DFT results

When Ni3Fe8Mn (Pmmm, orthorhombic) is calculated with PBEsol+DMFT, the theoretical bandgap is 0.00 eV.
When CdZnK6H10 (I-42m, tetragonal) ((001) in-plane biaxial strain of -2%) is calculated with HSE06@PBE, the theoretical bandgap is 4.68 eV.
We ran rev-vdW-DF2 on Ti2WS6 (C2/m, monoclinic) and found that its theoretical bandgap is 0.00 eV.
We ran PBEsol+DMFT on Mn4Pt3 (R3, rhombohedral) (external pressure of 5 GPa) (remark: not the ground state) and found that its theoretical bandgap is 0.00 eV.
When Ca2Co3Cd (R-3m) (spins up-up-down) is calculated with HISS, the theoretical bandgap is 0.00 eV.
We ran PBEsol+D3(BJ) on C8H6BrN3O2 (P-1, triclinic) (external pressure of 4 GPa) and found that its theoretical bandgap is 2.32 eV.
We ran HSE06 on PbTlCl3 (Pnma, orthorhombic) (with the lattice vectors of TlPbBr3) (remark: doubtful: a control may not isolate what it is meant to, or may not be quite as described) and found that its theoretical bandgap is 4.11 eV.
We ran HSEsol on GdCu2 (Imma) (-1.5% biaxial strain in the (001) plane) and found that its theoretical bandgap is 0.00 eV.
We ran evGW0@r2SCAN on InGa6As7 (R3m) (-1.6% biaxial strain in the (0001) plane) and found that its theoretical bandgap is 1.21 eV.
When Cr2B (Fddd) (+2.4% biaxial strain in the (001) plane) is calculated with HSE06, the theoretical bandgap is 0.00 eV. Experiment gives unstrained Cr2B (Fddd) a band gap of 0 eV (a metal, no gap).
We ran r2SCAN on AlPt2Hf (Fm-3m, cubic) and found that its theoretical bandgap is 0.00 eV.
When Cd2Mg2TeSe3 (P1, triclinic) is calculated with revM06, the theoretical bandgap is 3.78 eV.
When In3TiSn2O6 (C2/m) (C2/m order with 67% unlike pairs) is calculated with HSE06, the theoretical bandgap is 0.00 eV.
When Si2SbTe2Se (Pm, monoclinic) is calculated with HSE06, the theoretical bandgap is 0.00 eV.
When UNaO4 (R-3m, rhombohedral) ((0001) in-plane biaxial strain of +3.6%) is calculated with OFR2, the theoretical bandgap is 0.00 eV.
We ran HISS+SOC on Ge2Sn2Se3Te (Amm2, orthorhombic) and found that its theoretical bandgap is 0.55 eV.